DFT results

Formula & Symmetry & System & Theory & Result & experiment \\
\hline
Al$_6$CrGeO$_{11}$(OH)$_3$ & P1, No. 1 & - & r2SCAN+U & largest atomic moment 2.40 μB; magnetisation 0.00 T; lead of parallel spins over the best other order -1 meV per magnetic atom & - \\
Li$_2$MnN$_2$ & P$\bar{3}$m1, No. 164 & - & r2SCAN+rVV10 & magnetic moment 0.00 μB/atom & - \\
BaAgOS & C2/m, No. 12 & - & HSE06 hybrid DFT & magnetic moment 0.00 μB/atom & - \\
KNaMn4As4 & P4/mmm & - & r2SCAN meta-GGA & density 4.50 g/cm³; cohesive energy 3.22 eV/atom; states at Fermi level 0.25 per eV per atom & - \\
V$_2$CP MAX phase & P6$_3$/mmc, No. 194 & spin-unpolarized & r2SCAN meta-GGA & bulk modulus 238 GPa & - \\
ZrSnS$_3$ & Pnma, No. 62 & - & r2SCAN meta-GGA & density 4.07 g/cm³; cohesive energy 4.85 eV/atom & density = 4.302 g/cm³ (orthorhombic, calculated from X-ray cell) \\
Sr2CrRuO6 & R-3 & - & r2SCAN+U+rVV10 & formation energy -2.48 eV/atom & - \\
NaBiW$_2$O$_8$ & I$\bar{4}$, No. 82 & - & DD-r2SCANH with spin-orbit coupling & computed band gap 4.44 eV & NaBiW2O8 (alloy, I41/a): band gap = 3.6 eV (10 K, optical transmission) \\